Compound; Symmetry; Case; expt.; Functional; Remark; Result
CoNiBr4; C2/m; -; -; rev-vdW-DF2; -; mean spacing of the layers 6.083 Å
ordered PbHf0.5Ti0.5O3; I4/m; -; -; DFT-PBE; doubtful; hole mass (harmonic mean over directions) 0.720 m_e
Hf3SSe2Te3; Cm; -; -; PBE+D3(BJ); -; formation energy -1.13 eV/atom
LiAg(10-10) slab; P63/mmc; 12.7 Å slab; -; revPBE; -; density of states within about 0.2 eV of the Fermi level 0.359 states/eV per atom
NiZrF6; Fm-3m; Al_Ni center, substitution level 1/4; -; r²SCAN+rVV10; -; "computed widest gap near the Fermi level 2.299 eV; computed gap between filled and empty levels 0.000 eV"
alpha-Ti; -; Sc_Ti center, substitution level 1/36; -; optB88-vdW; -; density of states within about 0.4 eV of the Fermi level 1.274 states/eV per atom
ZnSiO3; C2/m; neutral O vacancy (site 3 of 3), 30-atom cell; -; DFT-PBEsol; -; largest shift of a host atom 0.673 Å
YCrO3(001) slab; Pnma; 10.4 Å slab; -; DFT-PBEsol; not the ground state; "mean distance to the nearest neighbour 1.996 Å; distance between the film's outermost nuclei 9.446 Å; shortest distance between two atoms 1.885 Å"
InGaSb2; Pmn21; (100) surface, 4.5 Å film; -; DFT (r2SCAN); -; ionization potential 5.05 eV
S(11-20) slab; Pm-3m; 16.0 Å slab; S (Fddd): work function 5.4 eV; PBEsol+D3(BJ); -; work function 5.10 eV
ordered Mg0.25Zn0.75O(11-20) slab; R3m; 4.8 Å slab; Mg0.25Zn0.75O (alloy, P63mc): band gap 3.83 eV (film, optical absorption); DFT (r2SCAN); -; computed band gap 2.19 eV
LaCu3Ni2; Cmmm; -; LaCu3Ni2 (Haucke compound, P6/mmm): band gap 0 eV (a metal, no gap); DFT-PBE; -; computed band gap 0.00 eV